Computed values

Crystal	Symmetry	Case	Functional	Average volume per atom [Å3/atom]	observed
barium strontium magnesium phosphide Ba2SrMg2P4	C2/m	-	r²SCAN	26.5	-
F	C2/m	at p = 3 GPa	optB86b-vdW	11.6	-
Ga5AsSb4	I-4m2	-	PET-OMAD-S (machine-learned potential)	27.3	-
ZrTiSe2S2	P2/m	-	HSE06+D3(BJ)	20.8	-
BeCN2	I-4m2	uniaxial [001] strain of +1%	LDA	9.1	-
W3Ge5As	C2	-	GGA-PBEsol	15.1	-
SrMg5N2Sb2	I4/mmm	-	PET-OMAD-S (machine-learned potential)	18.1	-
rhodium gold germanide Rh2AuGe	P4/mmm	-	HSE	14.7	-
In4NSb3	Amm2	-	HSE	29.2	-
LiScAgAl	F-43m	-	HSE	16.9	-
Ca4AsSbO	I4mm	-	r²SCAN	24.3	-
tin silicide Sn2Si3	R-3m	-	BEEF-vdW	26.5	-
Ag2S	P212121	-	r²SCAN	18.3	Ag2S (P21/c): volume 18.90 Å³/atom (diffraction)
intermetallic LaYPdZn	Amm2	-	MACE-MPA-0 (machine-learned potential)	25.0	-
intermetallic Au2In	I4/mmm	-	MACE-MPA-0 (machine-learned potential)	20.0	-
zirconium niobium carbide ZrNbC	P-62m	-	GGA-PBEsol	13.8	-
PdZnAs	F-43m	-	HSEsol	16.9	-
Ge5SSe2Te2	R3m	-	optB86b-vdW	24.2	-
IrSCl	P3m1	-	vdW-DF-C09	18.7	-
chalcopyrite ZnSnN2	I-42d	-	M06-SX	13.3	-
intermetallic NbRu2	I4/mmm	-	r²SCAN	15.1	-
intermetallic CaCoSn	P4/nmm	-	GGA-PBEsol	21.5	-
Si2CGe	P-4m2	-	r²SCAN	15.1	-
intermetallic Ti2Ag	I4/mmm	uniaxial [001] strain of -1.5%	EAM (force field)	17.9	-
intermetallic CaZn4	I4/mmm	-	HSE	19.5	-
chromium tin oxide CrSnO2	P63/mmc	-	GGA-PBEsol	13.1	-
intermetallic Fe3Co2Ni	P2/m	-	PET-OMat-S (machine-learned potential)	11.4	-
Al4PAs3	Amm2	-	GFN1-xTB (tight binding)	21.5	-
In4AuSb2As3	Imm2	-	BEEF-vdW	32.0	-
intermetallic Y3Ni2CuAl3	P-62m	-	r²SCAN	18.3	-
intermetallic HfZr3Pt2	P4mm	-	r²SCAN	19.8	-
CsC2N2Br	R-3m	-	PET-MAD-S 1.6 (machine-learned potential)	32.1	-